We ran DFT (r2SCAN) on γ-TiAl [P4/mmm] and found that its mean atomic volume is 16 A^3/atom.
When cadmium thiogallate (CdGa2S4) (at a pressure of 1.5 GPa) is calculated with DFT (LDA), the harmonic mean of the directional hole effective masses is 0.392 m0. Experimentally, CdGa2S4 (I-4) at ambient pressure has a hole mass of 0.59 m_e (single crystal, 10 K, analysis of measured exciton spectra).